Calculated properties

r²SCAN+U run on tetragonal MoO2 finished: V/N = 11.6 Å3/atom; vs expt.: volume 11.02 Å³/atom (diffraction)
r²SCAN+rVV10 run on La2NiSnS6 (space group P21/c) finished: V/N = 20.6 Å3/atom
r²SCAN+rVV10 run on Al4As2Se3 (space group C2) finished: V/N = 23.9 Å3/atom
r²SCAN+U run on VB2O4 (space group P21/c) finished: V/N = 8.4 Å3/atom
r²SCAN run on PtSi2O6 (space group P-1) finished: V/N = 13.6 Å3/atom
r²SCAN+rVV10 run on CoGaSb2 (space group Pm) finished: V/N = 22.7 Å3/atom
r²SCAN run on AlSnF7 (space group Cmcm) finished: V/N = 12.1 Å3/atom
r²SCAN run on Ba3Zr2O6 (space group I4/mmm) finished: V/N = 17.5 Å3/atom
r²SCAN run on BaTi2Se5 (space group P21/m) finished: V/N = 25.7 Å3/atom
r²SCAN+rVV10 run on alpha-Bi2O3 finished: V/N = 16.3 Å3/atom; vs expt.: volume 16.47 Å³/atom (diffraction)
r²SCAN run on Ba3H5 (space group P63/mcm), no spin finished: V/N = 19.7 Å3/atom
r²SCAN run on Co3Ni3Cu (space group R-3m) finished: V/N = 10.8 Å3/atom